Computed values

Q: What does DFT (PBEsol) give for ZnCd2Hg4STe6 [Cm]?
A: The cell volume per atom is 31.9 Å³/atom.

Q: What does HSE06 hybrid DFT give for Cu3Au2Sn [C2]?
A: The cell volume per atom is 15.6 Å³/atom.

Task: estimate the r2SCAN meta-GGA result for Ga2Al2As3Sb [Cm].
Answer: cell volume per atom 24.4 Å³/atom

Task: estimate the HSE06 hybrid DFT result for Zr3PdPt3As4 [Cm].
Answer: cell volume per atom 20.4 Å³/atom

Q: What does DFT-LDA give for CrB-type VB?
A: The cell volume per atom is 8.6 Å³/atom.
Experiment gives it a volume of 9.43 Å³/atom (diffraction).

Q: What does DFT-LDA give for Mg2ZnS2Se [Cmc21]?
A: The cell volume per atom is 21.8 Å³/atom.

Task: estimate the PET-MAD-S 1.6 (machine-learned potential) result for Rb2GeClI3 [Immm].
Answer: cell volume per atom 40.7 Å³/atom

Task: estimate the PET-OMat-S (machine-learned potential) result for ScZr4In5 [P4/mmm].
Answer: cell volume per atom 22.3 Å³/atom

Q: What does r2SCAN meta-GGA give for In6BiSb2Se3 [C2/m]?
A: The cell volume per atom is 27.0 Å³/atom.

Q: What does r²SCAN+rVV10 give for Ba2Pb [Pnma]?
A: The cell volume per atom is 44.0 Å³/atom.

Task: estimate the DFT (PBEsol) result for V3Rh7 [C2/m].
Answer: cell volume per atom 13.3 Å³/atom

Task: estimate the HSE06 hybrid DFT result for LaRuIrP2 [I-4m2].
Answer: cell volume per atom 17.7 Å³/atom

Task: estimate the r2SCAN meta-GGA result for NaAlSe2 [C2/c].
Answer: cell volume per atom 25.0 Å³/atom

Task: estimate the r²SCAN+rVV10 result for Y3RhAl3Ge2 [P-62m].
Answer: cell volume per atom 19.5 Å³/atom

Task: estimate the rev-vdW-DF2 result for SnZn3S4 [P-43m].
Answer: cell volume per atom 23.0 Å³/atom

Task: estimate the MACE-MPA-0 (machine-learned potential) result for In4Sb3P [P-43m].
Answer: cell volume per atom 33.5 Å³/atom